First-principles data

| compound | space group | theory | result | measured |
|---|---|---|---|---|
| cubic CoCu₂ | No. 225 | GGA-PBEsol | ΔHf 0.74 eV per atom | - |
| CsCl-type ZrRu | - | GGA-PBEsol | volume per atom 16.9 Å³/atom | volume = 17.16 Å³/atom (diffraction) |